According to r2SCAN+SOC, monoclinic AuNb (space group P2_1/m, #11) has a density of states within about 0.2 eV of the Fermi energy of 0.828 states/eV per atom and a ⟨v_F⟩ of 4.816 10⁵ m/s.
At the DFT-r2SCAN level, tetragonal AlLiTe2 (space group I-42d, #122) shows a V/N of 30 Å3/atom.
At the DFT-PBEsol level, TaCu3 (space group P4/mmm) shows an E_form of 0.1 eV per atom.
At the DFT-r2SCAN level, Na2LiAg2AuC6 (space group C2) shows an average bond length from Ag to its 2 closest atoms of 2.034 Å.
According to DFT-PBEsol, tetragonal CuHfTa (space group P4/nmm, #129) has a bulk modulus of 157 GPa.
According to TM, tetragonal H2PdRb2 (space group I4/mmm, #139) has a hole effective mass m_h* harmonically averaged over directions of 1.757 mₑ.
According to PBEsol+D3(BJ), wurtzite BP (space group P6_3mc, #186) (+1.5% equibiaxial strain in (10-10)) has a V/N of 12 Å3/atom. When unstrained BP (F-43m) is measured, the volume is 11.77 Å³/atom (diffraction).
According to MACE-MPA-0 (machine-learned potential), orthorhombic Ru3W (space group Pmm2, #25) has an arithmetic mean of the Voigt and Reuss shear moduli of 147.0 GPa, a Young's modulus (Voigt–Reuss–Hill average) of 384.7 GPa, a relative energy E_rel (reference: P63/mmc structure) of 59.33 meV/atom, a Poisson's ratio (Hill) of 0.308, an aggregate compressional wave velocity V_P of 6.172 km s⁻¹ and a polycrystalline transverse sound velocity of 3.251 km s⁻¹.
According to optB88-vdW, tetragonal AlW (space group I4_1/amd, #141) (remark: doubtful: it includes the strain energy of another functional's geometry) has a relative energy E_rel (reference: P4/nmm structure) of 80.84 meV/atom.
According to SCAN+rVV10, cubic In8NiPd3 (space group Pm-3m, #221) has an E_form of -0.4 eV per atom.
At the optB88-vdW level, orthorhombic AcNaPb2S2Se2 (space group Imm2, #44) shows a hole effective mass m_h* harmonically averaged over directions of 0.161 mₑ.
According to DFT-r2SCAN, hexagonal Pt2ScZn3 (space group P6/mmm, #191) (+0.5% equibiaxial strain in (0001)) has a density of states within about 0.2 eV of the Fermi energy of 0.532 states/eV per atom, a strain energy per atom of 0.610 meV/atom and an average in-plane normal stress (+ tensile, − compressive) of 1.145 GPa.
At the DFT-PBEsol level, trigonal Al2Ga4PSb5 (space group P3m1, #156) shows a softest optical mode frequency at q = 0 (negative if unstable) of 30.24 cm⁻¹.
At the optB86b-vdW level, rhombohedral Mo2O3 (space group R-3c, #167) (+1% [11-20] uniaxial strain) shows a density of states within about 0.2 eV of the Fermi energy of 0.158 states/eV per atom.
At the DFT-PBEsol level, Ga6P3Sb2As (space group Cm) shows an E_form of -0.2 eV per atom.
At the optB88-vdW level, tetragonal HfW3 (space group P4/mmm, #123) shows a density of states within about 0.2 eV of the Fermi energy of 0.825 states/eV per atom and a ⟨v_F⟩ of 5.713 10⁵ m/s.